{"compound": "monoclinic BaZrWN4", "space_group": "#11", "system": "(1 0 0) face, 10.9 Å film", "method": "HSE12s", "ionization potential (IP) [eV]": 5.38}
{"compound": "orthorhombic Mg2LaNbN4", "space_group": "#31", "system": "S at the N position (site 3 of 3), 1 in 16", "method": "r2SCAN", "calculated max. energy gap near EF [eV]": 1.661, "calculated E_gap (HOMO-LUMO) [eV]": 0.472}
{"compound": "monoclinic ordered Fr2MgSe0.5S1.5", "space_group": "#8", "method": "PBEsol", "average volume per atom [Å^3/atom]": 34.7}
{"compound": "Ta4Nb2TiC7", "space_group": "Cm", "system": "neutral Ta-on-Nb antisite (site 2 of 2), 42-atom cell", "method": "PBEsol", "remark": "doubtful", "DOS within ~0.4 eV of EF [states/eV per atom]": 0.339}
{"compound": "monoclinic Sb6S4Te5", "space_group": "#12", "method": "rev-vdW-DF2", "calculated lowest direct band-gap energy E_dir [eV]": 0.439}
{"compound": "monoclinic Si (silicon)", "space_group": "#12", "system": "neutral vacancy (site 2 of 3), 54-atom cell, from the pure elements", "method": "HSE06", "remark": "doubtful: it includes the strain energy of another functional's geometry", "defect formation energy [eV]": 4.22}
{"compound": "cubic Hf2Pt", "space_group": "#227", "system": "Ti at the Hf position (14-fold site), 1 in 16", "method": "BLYP", "remark": "doubtful: it includes the strain energy of another functional's geometry", "ΔE_sub [eV]": 0.19}
{"compound": "ilmenite-type ZnSnO3", "space_group": "R-3", "system": "(10-11) surface, 8.7 Å film", "lab value": "bulk ZnSnO3 (R-3): band gap 3.7 eV (powder, optical absorption)", "method": "HISS", "calculated lowest direct band-gap energy E_dir [eV]": 3.873}